Simulation summary

Task: estimate the PBEsol result for In5N2As3 (C2) (-1.5% biaxial strain in the (001) plane).
Answer: first-shell As bond distance (max.) 2.641 Å and strain perpendicular to the (001) plane 1.489 %

Q: What does optB88-vdW give for 1T-HfSe2?
A: The average volume per atom is 26 Å^3/atom.

Measurements on VC (Fm-3m) find a volume of 9.14 Å³/atom (diffraction).
Q: What does GFN1-xTB (tight binding) give for rock-salt VC (Fm-3m)?
A: The average volume per atom is 9 Å^3/atom.

Task: estimate the rev-vdW-DF2 result for ordered W0.75Mo0.25S2 (P-6m2).
Answer: average volume per atom 18 Å^3/atom

Task: estimate the revTPSS result for GeSi5 (P3m1).
Answer: ΔEf 0.0 eV/atom

Q: What does B3LYP give for orthorhombic Na2CrO4 (Cmcm) (remark: doubtful)?
A: The calculated band gap Eg is 4.5 eV.

Q: What does MACE-MPA-0 (machine-learned potential) give for Al3As2Sb (I-4m2) (+0.75% uniaxial strain along [001])?
A: The average volume per atom is 25 Å^3/atom.

Q: What does PBEsol give for ScInGa2O6 (R3) (+2.4% biaxial strain in the (0001) plane)?
A: The strain energy per atom is 14.10 meV/atom and the mean in-plane stress σ∥ (positive = tensile) is 8.808 GPa.

Task: estimate the PET-OMat-S (machine-learned potential) result for KCuVN2 (P-4m2).
Answer: lowest optical phonon frequency at Γ (imaginary shown as negative) 79.91 1/cm

Task: estimate the LDA result for Ti2NiCu (P2_1/m) (+0.75% uniaxial strain along [001]).
Answer: near-Fermi-level density of states (DOS, window half-width ≈ 0.2 eV) 0.666 states/eV per atom, strain energy per atom 0.425 meV/atom and tension-positive uniaxial stress 1.338 GPa

Q: What does r²SCAN give for A15 Mo3Ga (Pm-3n)?
A: The near-Fermi-level density of states (DOS, window half-width ≈ 0.2 eV) is 0.431 states/eV per atom.

Task: estimate the PBEsol result for Pt2NiCuAl5 (P3m1) (at 4.5 GPa).
Answer: lattice parameter a 3.989 Å, cell length c 10.19 Å, crystallographic density Dx 7.656 g cm⁻³, mean distance to the closest neighbouring atom 2.434 Å, shortest Ni–neighbor distance in the first coordination shell 2.355 Å and first-shell Ni bond distance (max.) 2.932 Å

Task: estimate the r²SCAN result for cubic K2SnBr6 (-1.6% biaxial strain in the (001) plane).
Answer: strain energy per atom 1.285 meV/atom and mean in-plane stress σ∥ (positive = tensile) -0.371 GPa

Task: estimate the PBE+U result for Sr2Sn2VO6 (Cmce).
Answer: net spin moment 0.0 μB per atom

Task: estimate the HSE06@PBE result for LaLuAl2O6 (P4/mmm).
Answer: calculated band gap Eg 4.9 eV

Task: estimate the PET-MAD-S 1.6 (machine-learned potential) result for ordered GaP0.2As0.6Sb0.2 (Cm).
Answer: average volume per atom 23 Å^3/atom

Q: What does PBEsol give for a sheet of NaNbCl6 (-3% biaxial strain in its plane)?
A: The mean distance to the closest neighbouring atom is 2.402 Å.

Task: estimate the PBE result for a freestanding sheet of Bi2Te2Se (+1.6% biaxial strain in its plane).
Answer: calculated minimum direct band gap 1.157 eV

Q: What does rSCAN give for NiCu (P-6m2) (remark: doubtful: it includes the strain energy of another functional's geometry)?
A: The energy relative to the CuPt-type phase is 13.72 meV/atom.

Q: What does MACE-MPA-0 (machine-learned potential) give for Ce2ZrO6 (Immm) (+0.5% biaxial strain in the (100) plane)?
A: The strain energy per atom is 0.534 meV/atom and the mean in-plane stress σ∥ (positive = tensile) is 1.337 GPa.

Experimentally, WMoS2Se2 (alloy, P63/mmc) has an optical gap of 1.74 eV (nanostructure, UV-Vis absorbance).
Task: estimate the GW (G₀W₀@PBE) result for WMoS2Se2 (P3m1) (-4.5% biaxial strain in the (0001) plane, other dimensions held).
Answer: calculated band gap Eg 1.2 eV

Task: estimate the HSE06@PBE result for a freestanding sheet of ordered W0.5Mo0.5Se2 (+2.4% uniaxial strain along a shortest lattice vector, other dimensions held).
Answer: ionization potential 5.4 eV

Q: What does r²SCAN give for MgTe (P6_3mc)?
A: The orientationally averaged effective hole mass (harmonic average) is 0.514 mₑ.

Q: What does HSE06@PBE give for ordered Ba0.5Ca0.5Mg2P2 (P2/m)?
A: The calculated minimum direct band gap is 2.013 eV.

Q: What does HSE03 give for Cs2PbGeBr6 (P4/mmm)?
A: The calculated minimum direct band gap is 1.547 eV.

Q: What does PBE give for Li3CuB4C4 (P2/m) (+3% uniaxial strain along [001])?
A: The calculated minimum direct band gap is 0.383 eV.

Task: estimate the LDA result for AlBa2NbO6 (P4/mmm) (remark: doubtful: it includes the strain energy of another functional's geometry).
Answer: ΔEf -3.3 eV/atom

Task: estimate the SevenNet-0 (machine-learned potential) result for Ge5C3 (R3m) (at 2 GPa).
Answer: average volume per atom 14 Å^3/atom

Task: estimate the SevenNet-0 (machine-learned potential) result for ordered LiTa0.5Nb0.5O3 (Amm2).
Answer: average volume per atom 15 Å^3/atom

Task: estimate the r²SCAN result for ordered Hf0.5Zr0.5N (P-3m1) (on the lattice of HfMoN2).
Answer: near-Fermi-level density of states (DOS, window half-width ≈ 0.2 eV) 0.414 states/eV per atom and average electron speed at the Fermi level 4.615 10⁵ m/s

Q: What does PET-OMAD-S (machine-learned potential) give for Ti3VC2N2 (R-3m) (-1.6% uniaxial strain along [0001])?
A: The average volume per atom is 9 Å^3/atom.

Q: What does PBEsol give for MgS (P63mc) (+2% biaxial strain in the (0001) plane)?
A: The orientationally averaged effective hole mass (harmonic average) is 0.643 mₑ, the strain energy per atom is 5.418 meV/atom and the mean in-plane stress σ∥ (positive = tensile) is 1.899 GPa.